Calculated properties

crystal  symmetry  system  experimental value  method  remark  result
orthorhombic ZnRuB$_{4}$ (110)  Pmm2  7.3 Å film  -  PET-OMat-S (machine-learned potential)  -  surface energy 0.62 J m-2
ZrAgGe  I4/mmm  (001) surface, 7.2 Å film  -  PBEsol  -  surface energy 1.62 J m-2
trigonal SnInPd  P3m1  -  -  MACE-MPA-0 (machine-learned potential)  -  heat of formation -0.28 eV atom⁻¹
tetragonal AgZnPt$_{2}$  P4/mmm  Cd-on-Ag substitution, 1 in 8  -  WC  -  DOS within ~0.4 eV of E$_{F}$ 0.418 states/eV per atom
monoclinic ScLuSi$_{2}$O$_{7}$  C2  neutral Lu interstitial, 33-atom cell, from the pure elements  -  AM05  doubtful: it includes the strain energy of another functional's geometry  formation enthalpy 3.74 eV
LiNbO3-type lithium tantalate (11-20)  -  10.3 Å film  bulk LiTaO3 (R3c): band gap 4.7 eV  PBE  -  computed band gap 3.49 eV
hexagonal ordered In$_{0.5}$Ga$_{0.5}$S  P6$_{3}$mc  two-dimensional crystal, 1 layer  -  HSE06@PBE  doubtful  E$_{vac}$ − E$_{VBM}$ 7.07 eV
monoclinic SnCuAg$_{2}$ (010)  P2$_{1}$/m  4.5 Å film  -  LDA  -  work function Φ 4.65 eV
tetragonal CuZrSiAs  P4/nmm  P-on-As substitution, 1 in 8  -  PBE  -  DOS within ~0.4 eV of E$_{F}$ 0.196 states/eV per atom
tetragonal CoCr  P4/mmm  -  -  MACE-MPA-0 (machine-learned potential)  -  heat of formation 0.05 eV atom⁻¹
rhombohedral ordered Ba$_{0.5}$Sr$_{0.5}$TiO$_{3}$  R3m  N-on-O substitution (5-fold site), 16.7% N  -  PBE  -  M$_{tot}$ per cell 1 Bohr magnetons; maximum atom-resolved spin moment 0.269 Bohr magnetons
orthorhombic tantala  Cmmm  -  Ta2O5 (Pmmm): volume 12.73 Å³/atom (diffraction)  SevenNet-0+D3(BJ) (machine-learned potential)  -  mean atomic volume 14.0 Å³ per atom
trigonal Al$_{2}$Ru (10-10)  P-3m1  14.8 Å film  -  PBEsol  -  average nearest-neighbor distance ⟨d$_{NN}$⟩ 2.509 angstrom; distance between the top and bottom atomic planes of the slab 13.76 angstrom; shortest interatomic contact 2.462 angstrom
cubic cesium zirconium iodide (111)  -  6.7 Å film  -  PBEsol  -  E$_{vac}$ − E$_{VBM}$ 5.71 eV
monoclinic TiTaS$_{2}$Se$_{2}$  C2/m  -  -  PBE  doubtful: it includes the strain energy of another functional's geometry  heat of formation -1.10 eV atom⁻¹
monoclinic ordered Ge$_{0.5}$Si$_{2.5}$N$_{4}$  Pm  neutral N monovacancy (site 8 of 8), 28-atom cell, from the pure elements  -  LDA  doubtful: it includes the strain energy of another functional's geometry  formation enthalpy 6.45 eV
trigonal Ca2AsBr  #156  -  -  PBE  -  mean atomic volume 31.8 Å³ per atom
orthorhombic ordered In$_{0.25}$Ga$_{0.25}$Al$_{0.5}$Sb  P222  Cd-on-Al substitution (6-fold site), 1 in 8  -  r2SCAN  -  cell parameter a 3.198 angstrom; lattice constant b 7.855 angstrom; lattice parameter c 7.872 angstrom; average distance from the dopant site to its 6 nearest neighbors 3.203 angstrom; change in average atomic volume 0.637 %
monoclinic ordered Mg$_{0.6}$Zn$_{0.4}$O  C2/m  neutral Mg antisite on the Zn site, 30-atom cell  -  LDA (VWN)  -  computed widest gap in the density of states around E$_{F}$ 2.799 eV; computed energy of the lowest unoccupied state relative to the highest occupied state 2.799 eV
B2 nickel monoaluminide (110)  Pm-3m  12.1 Å film  -  PBEsol  -  average nearest-neighbor distance ⟨d$_{NN}$⟩ 2.447 angstrom; distance between the top and bottom atomic planes of the slab 10.29 angstrom; shortest interatomic contact 2.388 angstrom
cubic copper (001)  Fm-3m  14.3 Å film  -  LDA  -  DOS within ~0.2 eV of E$_{F}$ 0.284 states/eV per atom
cubic ordered Nb$_{3}$Al$_{0.5}$In$_{0.5}$  Pm-3  -  -  TPSS  -  DOS within ~0.4 eV of E$_{F}$ 1.262 states/eV per atom
orthorhombic ZrGe$_{2}$SiO$_{8}$  Cmmm  -  -  SCAN  doubtful: it includes the strain energy of another functional's geometry  heat of formation -2.50 eV atom⁻¹
tetragonal ZnBeO$_{2}$ (110)  I-42d  9.1 Å film  -  PBE  -  surface energy 1.03 J m-2